DFT results

r²SCAN predicts that intermetallic MnFePtNi (space group P4mm) has a magnetic moment per atom of 2.0 Bohr magnetons per atom. GGA-PBE predicts that a neutral Co-on-Li antisite in LiScCoH5 (space group P4/nmm) (32-atom cell) has a mean outward displacement of first-shell atoms from the defect site of -0.099 angstrom and a maximum atomic displacement in the host lattice of 0.458 angstrom. DFT-LDA gives a neutral Al-on-In antisite in InAlN2 (space group I-42d) (32-atom cell) a calculated max. energy gap near EF of 1.656 eV and a calculated highest occupied to lowest unoccupied eigenvalue gap of 1.656 eV. Experimentally, Al0.5In0.5N (alloy, wurtzite, P63mc) has an optical gap of 2.56 eV (film, sputtered on sapphire, degenerate n-type 10^20-10^21 cm-3, Burstein-Moss shifted). GGA-PBEsol predicts that a neutral Al vacancy defect in ordered Al0.75Ga0.25N (space group Pm-3m) (32-atom cell) (remark: doubtful: the moment doesn't fit the electron count, so bands are partly filled on this k-mesh) has a total spin magnetic moment of the cell of 0.699 μB and a maximum local spin moment of 0.040 μB. LAK predicts that S substituting for C (site 1 of 2) in Hf5C3N2 (space group C2/m) (1 in 9) has a DOS near EF (about ±0.4 eV) of 0.208 states/eV per atom. GGA-PBE gives LiAg2Ga (space group Fm-3m) a DOS near EF (about ±0.4 eV) of 0.290 states/eV per atom. HSE06@PBE predicts that the ordered Sn0.25Si0.75(100) surface (space group C2/m) (6.6 Å film, hydrogen-capped) has an electron affinity of 3.3 eV. PET-OMat-S (machine-learned potential) predicts that Sr substituting for Sc in ScCu2N2Cl (space group P-6m2) (1 in 4) has a substitution energy of 3.3 eV. optB88-vdW predicts that a sheet of Hf2Zr2Se5Te3 (space group Pm) (2 layers) (remark: doubtful) has an E_vac − EF of 5.1 eV. PBE+D3(BJ) predicts that a (11-20) film of CdSiAs2 (about 8 Å thick (on the ordered crystal's own axes), with Sb for the outermost As) has an electron affinity of 4.4 eV. r²SCANh gives a neutral O vacancy defect (site 2 of 4) in YScSi2O7 (space group C2) (33-atom cell) a calculated max. energy gap near EF of 3.969 eV and a calculated highest occupied to lowest unoccupied eigenvalue gap of 3.969 eV. GGA-PBEsol gives a neutral Mg antisite on the Ge site in Mg2GeSiO6 (space group R3) (40-atom cell, from the pure elements) an E_form of 2.8 eV. MACE-MPA-0 (machine-learned potential) predicts that the molybdenum cobalt silicide MoCoSi (space group Pnma) has a lowest Γ-point phonon frequency excluding acoustic modes (imaginary reported as negative) of 115.0 cm⁻¹. AM05 predicts that the RbNaHI(110) surface (space group P4mm) (6.1 Å film) has a γ_surf of 0.1 J/m^2. r²SCAN predicts that a sheet of lead tin oxide PbSnO2 (space group P4mm) (1 layer) (remark: doubtful) has an electron affinity of 3.0 eV. GGA-PBEsol predicts that the ordered Ga0.5Al0.5As(11-20) surface (space group P3m1) (4.0 Å film) has an electron affinity of 3.8 eV. GGA-PBE gives the SnPbSTe(010) surface (space group Cm) (6.6 Å film) an E_vac − E_VBM of 4.5 eV. PET-OMAD-S (machine-learned potential) gives a sheet of 1T-TiSe2 (1 layer) (remark: doubtful: it includes the strain energy of another functional's geometry) a ΔEf of -1.1 eV per atom. GGA-PBEsol gives a (11-20) film of gallium aluminum arsenide Ga2AlAs3 (about 8 Å thick ({110} on the underlying cubic axes), with N for the outermost As) a mean nearest-neighbor separation of 1.967 angstrom, an out-of-plane distance between the outermost atoms of 4.933 angstrom and a distance from a substituted site to the nearest host atom in the film of 1.742 angstrom. PBE+D3(BJ) predicts that a sheet of In6Te2Se3S (space group Cm) (1 layer) has an E_vac − E_VBM of 5.8 eV. GGA-PBE gives Nb substituting for Ti (next to 4 C and 2 N) in Ti2CN (space group P4/mmm) (1 in 16) a DOS near EF (about ±0.4 eV) of 0.324 states/eV per atom. PBEsol+D3(BJ) predicts that Bi4AsTe4Br (space group C2/m) has a volume of 31 Å³ per atom. PET-OMAD-S (machine-learned potential) predicts that vanadium substituting for Ti in TiTaCN (space group R3m) (1 in 13) has a substitution energy of 1.4 eV. DFT-LDA gives Fe substituting for Ga (site 1 of 4) in ordered GaTe0.75S0.25 (space group P3m1) (under -2% of biaxial strain in the (0001) plane, 1 in 16) (remark: doubtful: the moment doesn't fit the electron count, so bands are partly filled on this k-mesh) a total spin magnetic moment of the cell of 4.08 μB and a maximum local spin moment of 3.373 μB. MACE-MPA-0 (machine-learned potential) gives the lithium titanium oxide LiTi2O4 (space group Imm2) a ΔEf of -3.0 eV per atom. PBE+D3(BJ) predicts that a sheet of indium antimonide InSb (space group P4/nmm) (1 layer) has a mean nearest-neighbor separation of 2.969 angstrom, an out-of-plane distance between the outermost atoms of 3.763 angstrom and a cell length a of 4.592 angstrom. SevenNet-0 (machine-learned potential) gives In6SbAs2P3 (space group P31m) an arithmetic mean of the Voigt and Reuss shear moduli of 18.27 GPa, a polycrystalline Young's modulus (Hill) of 48.32 GPa, a highest zone-center phonon frequency of the computed cell of 293.1 cm⁻¹, a mixing energy relative to In2AsP and In2SbP in the P3m1 structure of 1.495 meV per atom, a Poisson's ratio (Hill) of 0.322 and a calculated Vickers hardness (empirical relation) of 2.759 GPa. GGA-PBE gives D019 MoCo3 (space group P63/mmc) a DOS near EF (about ±0.2 eV) of 0.750 states/eV per atom, a spin polarisation in the vicinity of the Fermi level of -9.26 % and a maximum local spin moment of 0.401 μB. GGA-PBEsol gives a neutral Se vacancy defect in SnPb3SSe2Te (space group Pmmm) (32-atom cell, from the pure elements) an E_form of 2.1 eV. Stillinger-Weber (force field) gives Cd6Zn4S6Te3Se (space group P1) an arithmetic mean of the Voigt and Reuss shear moduli of 31.56 GPa, a polycrystalline Young's modulus (Hill) of 81.69 GPa, a highest zone-center phonon frequency of the computed cell of 435.3 cm⁻¹, a mixing energy relative to Cd3Zn2S3Se2 and Cd3Zn2S3Te2 in the Cm structure of -1.048 meV per atom, a Poisson's ratio (Hill) of 0.294 and a polycrystalline longitudinal sound velocity of 4.566 km/s. PBE0@PBE predicts that ordered Ga1.5Al0.5O3 (space group R3) has a calculated Eg of 5.9 eV. Experiment gives Ga1.5Al0.5O3 (alloy, monoclinic beta, C2/m) a band gap of 5.15 eV (film, XPS energy loss onset). GGA-PBE predicts that a (010) film of HfZrO4 (about 10 Å thick (on the ordered crystal's own axes), with Se for the outermost O) has an E_vac − E_VBM of 6.4 eV.